Zr2HfN3 in P-3m1 by PBEsol => atomic volume 11.7 Å³ per atom
niningerite (magnesium sulphide) by MACE-MPA-0 (machine-learned potential) => atomic volume 17.7 Å³ per atom [measured: volume 17.61 Å³/atom (diffraction)]